Simulation summary

orthorhombic GeS (Pnma), sheet, 2 layers
functional: vdW-DF-C09
mean electron effective mass: 1.86 electron masses

RuNi3Si8 (Cmmm), neutral Ni interstitial, 24-atom cell
functional: GGA-PBE
density of states within about 0.4 eV of the Fermi level: 0.283 states/eV per atom

ordered Mg0.75Zn0.25O (110) (P4/mmm, No. 123), thickness t = 4.2 Å
functional: r²SCAN
electron affinity: 2.13 eV

Ga3AsSb2 (I-4m2, No. 119), substitutional silicon impurity at the arsenic site, 1-in-5 replacement
functional: GGA-PBEsol
substitution energy: 1.05 eV

Li3N (P6/mmm, No. 191), substitutional lead impurity at the lithium site (6-fold site), 1-in-24 replacement
functional: LAK
calculated widest gap near the Fermi level: 1.010 eV
calculated gap between filled and empty levels: 0.000 eV
experiment: undoped Li3N (P6/mmm): band gap = 2.2 eV (300 K)

In3P2As (P3m1, No. 156), substitutional germanium impurity at the phosphorus site (site 1 of 2), with 12.5% germanium
functional: revPBE
calculated gap between filled and empty levels: 0.000 eV

YNi2B2C (I4/mmm), (100) surface, 7.0 Å film
functional: GGA-PBEsol
work function: 4.18 eV

SiGe7 (P3m1), As substituting for Si, 1 in 4
functional: vdW-DF-cx
remark: doubtful: it includes the strain energy of another functional's geometry
substitution energy: 0.30 eV

NaLiLa2Ti4O12 (I4/mmm, No. 139)
functional: MACE-MPA-0 (machine-learned potential)
highest zone-centre vibration of the computed cell: 827.1 cm⁻¹

AlTaO4 (001) (C2/m, No. 12), thickness t = 6.1 Å
functional: GGA-PBEsol
ionization potential: 6.88 eV

TaW (100) (Cmmm, No. 65), thickness t = 4.9 Å
functional: r²SCAN
remark: doubtful: it includes the strain energy of another functional's geometry
surface energy: 3.61 J/m²

rutile TiO2, neutral vacancy on the oxygen sublattice, oxygen-rich, 24 atoms/cell
functional: LDA
formation energy: 5.28 eV

wurtzite ZnTe (10-10) (P6_3mc, No. 186), thickness t = 11.1 Å
functional: MACE-MPA-0+D3(BJ) (machine-learned potential)
surface energy: 0.37 J/m²
experiment: ZnTe (F-43m): surface energy = 0.56 J/m² ((110) face, fracture energy, fracture experiments)

HfTi2TaSi8 (Pm, No. 6)
functional: optB88-vdW
density of states within about 0.4 eV of the Fermi level: 0.366 states/eV per atom

BeZnSnGeP4 (100) (I-4, No. 82), thickness t = 10.8 Å
functional: r²SCAN
remark: doubtful: it includes the strain energy of another functional's geometry
surface energy: 1.14 J/m²

AgBF4 (Cmcm, No. 63)
functional: AM05
volume: 13.8 Å³ per atom
experiment: AgBF4 (Pnma): volume = 12.09 Å³/atom (diffraction)

low quartz (SiO2)
functional: non-SCC DFTB (tight binding)
volume: 12.3 Å³ per atom
experiment: volume = 12.55 Å³/atom (diffraction)

ZrTaC2 (10-10) (R-3m, No. 166), thickness t = 5.6 Å
functional: GGA-PBE
density of states within about 0.2 eV of the Fermi level: 0.561 states/eV per atom

BaSi (001) (Cmcm, No. 63), thickness t = 10.2 Å
functional: GGA-PBE
remark: doubtful: it includes the strain energy of another functional's geometry
surface energy: 0.49 J/m²

ordered Ge0.5Si0.5P (010) (Cm, No. 8), thickness t = 8.6 Å
functional: r²SCAN
remark: doubtful: it includes the strain energy of another functional's geometry
surface energy: 0.78 J/m²

Mg2ZnO3 (P-3m1, No. 164), neutral vacancy on the zinc sublattice, 24-atom simulation cell
functional: optB86b-vdW+U
net spin moment of the cell: 2 μB
largest spin moment on one atom: 0.228 μB

ordered Sn0.5Si0.5C (R3m, No. 160)
functional: GGA-PBE
lattice constant a: 3.349 Å
lattice constant c: 16.50 Å

InGaSSe (R3m, No. 160), sheet, 2-layer slab
functional: HSE03
calculated smallest direct gap: 1.896 eV

InAlGaN3 (Cm, No. 8)
functional: PET-OMAD-S (machine-learned potential)
longitudinal speed of sound in a polycrystal: 6.945 km/s
transverse speed of sound in a polycrystal: 3.795 km/s
elastic Debye temperature: 545.7 K